Calculated properties

When tetragonal Sb<sub>2</sub>OS<sub>2</sub> (P4/nmm) is calculated with rev-vdW-DF2, the magnetic moment is 0.00 μB/atom.

We ran r2SCAN+rVV10 on orthorhombic Si<sub>2</sub>Se (Cmcm) and found that its crystal density is 3.27 g/cc, its energy above the convex hull of competing phases is 53 meV/atom and its cohesive energy per atom is 4.31 eV/atom.

We ran r2SCAN on cubic Mo<sub>3</sub>V (Fm-3m) and found that its crystal density is 9.38 g/cc, its energy above the convex hull of competing phases is 3 meV/atom, its cohesive energy per atom is 5.49 eV/atom and its D(E<sub>F</sub>) is 0.50 per eV per atom.

We ran Boltzmann equation in r2SCAN+rVV10 on trigonal ordered ZnTe<sub>0.5</sub>Se<sub>0.5</sub> (P3m1) and found that its ratio of coherence conductivity κ<sub>c</sub> to total lattice thermal conductivity κ<sub>L</sub> at 300 K (BTE with the r2SCAN functional) is 0.47 %, its ratio of κ<sub>L</sub> in the most conductive direction to that in the least conductive at 300 K (Boltzmann transport, r²SCAN) is 1.10, its lowest directional κ<sub>L</sub> at 300 K (r2SCAN, phonon BTE) is 10.64 W/m·K, its average phonon linewidth-to-frequency ratio at 300 K from the Boltzmann transport equation with r2SCAN is 1.02 % and its direction-averaged lattice thermal conductivity κ<sub>L</sub> at 300 K from dispersion-corrected r2SCAN is 11.33 W/m·K.

When stannite Cu2ZnGeS4 (I-42m) is calculated with r2SCAN, the crystal density is 4.41 g/cc, the energy above the convex hull of competing phases is -1 meV/atom and the cohesive energy per atom is 3.68 eV/atom. Measurements on it find a density of 4.354 g/cm³ (stannite, 300 K, X-ray).

We ran r2SCAN+rVV10 on ZnGeTeO6 (P312) and found that its magnetic moment is 0.00 μB/atom.

When orthorhombic Pb<sub>6</sub>WO<sub>12</sub>B<sub>2</sub> (Cmcm) is calculated with r2SCAN+rVV10, the formation energy per atom is -1.87 eV/atom.

When cubic GaMg<sub>3</sub> (Pm-3m) is calculated with r2SCAN, the formation energy per atom is -0.08 eV/atom.

When cubic InGd<sub>3</sub>O<sub>6</sub> (Ia-3) is calculated with r2SCAN+rVV10, the formation energy per atom is -3.28 eV/atom.

When orthorhombic Co<sub>2</sub>Ge (Pnma) is calculated with r2SCAN+DMFT at 600 K with a fixed double counting, the resistivity change with the assumed scattering rate scaled by 0.1 is 56 %.

When orthorhombic AlTi<sub>2</sub>Ge<sub>3</sub> (Amm2) is calculated with isotropic Eliashberg theory in r2SCAN, the superconducting critical temperature T<sub>c</sub> (isotropic Migdal–Eliashberg, r2SCAN, with any spin–orbit coupling correction) is 0.0 K.

When rhombohedral ordered Ga<sub>0.25</sub>Al<sub>1.75</sub>O<sub>3</sub> (R-3) is calculated with HSE06, the computed E<sub>g</sub> is 7.41 eV.

We ran r2SCAN on the (10-10) facet of hexagonal Sn<sub>3</sub>Mg<sub>2</sub>O<sub>8</sub> (P6<sub>3</sub>mc) and found that its surface energy per unit area is 1.46 J/m².

We ran r2SCAN on the (02-21) facet of rhombohedral Co<sub>9</sub>Zr<sub>2</sub>Hf (R-3m) and found that its surface energy per unit area is 2.27 J/m².

When monoclinic Cr<sub>2</sub>FeKO<sub>8</sub> (C2/m) is calculated with r2SCAN+U, the largest atom-resolved magnetic moment is 3.99 Bohr magnetons, the J<sub>s</sub> is 0.00 T and the energetic preference for ferromagnetism over the lowest-lying alternative ordering is -7 meV per magnetic atom.

When rhombohedral Al<sub>2</sub>Mo<sub>3</sub>Nb<sub>3</sub> (R32) is calculated with revTPSS, the formation energy per atom is -0.22 eV/atom.

We ran HSE06 on double perovskite TaInSr<sub>2</sub>O<sub>6</sub> and found that its computed smallest direct gap is 6.01 eV and its computed energy gap including spin-orbit interaction is 5.84 eV. Experiment gives TaInSr2O6 (P21/c) a band gap of 3.84 eV (powder, diffuse reflectance).

We ran r2SCAN+rVV10 on orthorhombic TaCu<sub>2</sub>RbTe<sub>4</sub> (Ama2) and found that its static k value is 9.6.

We ran r2SCAN+U on monoclinic NaTiHP<sub>2</sub>O<sub>8</sub> (Pc) and found that its V/N is 11.2 Å³/atom.

We ran r2SCANh on trigonal MoSc<sub>2</sub>O<sub>6</sub> (P321) and found that its optical dielectric constant is 5.02, its lowest optical phonon frequency at Γ is 34 1/cm and its highest Γ-point phonon frequency including LO–TO splitting is 836 1/cm.

We ran HSE06 on monoclinic CrHgTeO<sub>6</sub> (C2/c) and found that its computed smallest direct gap is 2.87 eV and its computed energy gap including spin-orbit interaction is 2.85 eV.

When the (310) facet of tetragonal Bi<sub>3</sub>In<sub>5</sub> (I4/mcm) is calculated with r2SCAN+rVV10, the WF is 4.16 eV.

We ran r2SCAN on Ag2CuSbS4 (I-42m) and found that its κ-weighted median phonon MFP (r2SCAN, BTE, 300 K) is 5.9 nm and its r2SCAN BTE 4ph share of heat-carrying phonon scattering at T = 300 K is 32.0 %.

We ran r2SCAN on tetragonal In<sub>2</sub>Ba<sub>3</sub>O<sub>6</sub> (I4/mmm) and found that its static k value is 22.2.

We ran HSE06 on hexagonal TbCsO<sub>2</sub> (P6<sub>3</sub>/mmc) (remark: 4f levels left out) and found that its computed E<sub>g</sub> is 4.21 eV.

When monoclinic RhNb<sub>5</sub> (C2/m) is calculated with r2SCAN, the magnetic moment is 0.00 μB/atom.

We ran Boltzmann equation in the hybrid HSE06 on monoclinic CoCaSi<sub>2</sub>O<sub>6</sub> (C2/c) and found that its coherence (tunnelling) conductivity normalised to total κ<sub>L</sub> at 300 K (HSE06 + BTE) is 9.12 % and its mean relative phonon linewidth at 300 K (BTE, HSE06) is 1.69 %.

When La4Bi2O (I4/mmm) is calculated with r2SCAN+rVV10, the magnetic moment is 0.00 μB/atom.

When rhombohedral InBi<sub>3</sub>Te<sub>6</sub> (R3m) is calculated with r2SCAN+rVV10, the crystal density is 7.35 g/cc, the energy above the convex hull of competing phases is 11 meV/atom and the cohesive energy per atom is 2.83 eV/atom.

We ran Boltzmann equation in r2SCAN+U, with Ti's mass set to 17 on trigonal V<sub>4</sub>Ti<sub>2</sub>O<sub>9</sub> (P-3c1) (temperature: 300, grain: 50, mass of: Ti, mass: 17.0) (remark: without scattering by spins) and found that its lattice thermal conductivity along the b axis at 300 K (BTE, r2SCAN+U) with the atomic mass of one element modified is 16.42 W/m·K, its c-axis lattice thermal conductivity at 300 K from the Boltzmann transport equation in r2SCAN+U with the atomic mass of one element modified is 15.94 W/m·K and its directionally averaged κ<sub>L</sub> (300 K, 50 nm grains, r²SCAN+U phonon BTE, one element's mass modified) is 7.27 W/m·K.

We ran LDA on rhombohedral Pb<sub>3</sub>Sb<sub>8</sub> (R-3m) and found that its magnetic moment is 0.00 μB/atom.

When shandite Rh3Sn2S2 (R-3m) is calculated with r2SCAN+rVV10, the V/N is 17.5 Å³/atom.